Calculated properties

crystal, symmetry, system, functional, remark, result, measured
As3 Ga2 In1, "Pmm2, no. 25", "point defect Be_Ga (site 1 of 3), on 1 of 8 sublattice sites", HSE06, -, computed widest gap near the Fermi level 0.995 eV; computed gap between filled and empty levels 0.000 eV, -
calcium fluoride, "P-62m, no. 189", -, r2SCAN+D3(BJ)-ATM, -, computed widest gap near the Fermi level 7.806 eV; computed gap between filled and empty levels 7.806 eV, "CaF2 (fluorite, Fm-3m): band gap 12.0 eV"
Ga2BAs3, I-4m2, "neutral Ga vacancy, 54-atom cell", HSE06, -, computed widest gap near the Fermi level 0.837 eV, -
ordered Mg0.25Cd0.25Zn0.5O, "P-42m, no. 111", "neutral point defect Zn_Mg, supercell size: 32 atoms", DD-r2SCANH, -, computed widest gap near the Fermi level 3.151 eV; computed gap between filled and empty levels 3.151 eV, -
brownmillerite dicalcium aluminate, -, "point defect Cu_Ca, on 1 of 8 sublattice sites", LDA, doubtful, computed widest gap near the Fermi level 2.476 eV, -
tin disulfide, "Fd-3m, no. 227", "point defect Si_Sn, 25% Si doping", PBEsol, -, computed widest gap near the Fermi level 0.698 eV; computed gap between filled and empty levels 0.698 eV, "undoped SnS2 (P-3m1): band gap 2.28 eV (single crystal, XPS and inverse photoemission)"
ordered Ga0.5Al0.5P0.25As0.75, "Cm, no. 8", -, TASK, -, computed widest gap near the Fermi level 2.301 eV; computed gap between filled and empty levels 2.301 eV, -
CdI2-type tin diselenide, -, -, r2SCAN+rVV10, -, computed widest gap near the Fermi level 0.889 eV; computed gap between filled and empty levels 0.889 eV, band gap 1.03 eV (n-type)
Hg6 S1 Se2 Te3, "P1, no. 1", "neutral point defect V_Te (site 1 of 3), supercell size: 36 atoms", TPSSh, -, computed widest gap near the Fermi level 0.577 eV; computed gap between filled and empty levels 0.577 eV, -
Ag1 Ca2 F8 La1, "I4/mmm, no. 139", "point defect Sr_Ca, on 1 of 4 sublattice sites", r²SCAN, -, computed widest gap near the Fermi level 4.009 eV; computed gap between filled and empty levels 4.009 eV, -
zinc-blende indium phosphide, -, "point defect Y_In, on 1 of 16 sublattice sites", evGW@r2SCAN, "doubtful: differences from other cells or methods may come from unequal k-meshes, smearings or other settings", computed widest gap near the Fermi level 1.393 eV; computed gap between filled and empty levels 1.393 eV, undoped InP (F-43m): band gap 1.3 eV (300 K)
Mg2 O3 Zn1, "P42/mmc, no. 131", "point defect Li_Zn, on 1 of 4 sublattice sites", DD-r2SCANH, -, computed widest gap near the Fermi level 4.037 eV; computed gap between filled and empty levels 0.000 eV; net spin moment of the cell 1 μB; largest spin moment on one atom 0.175 μB, -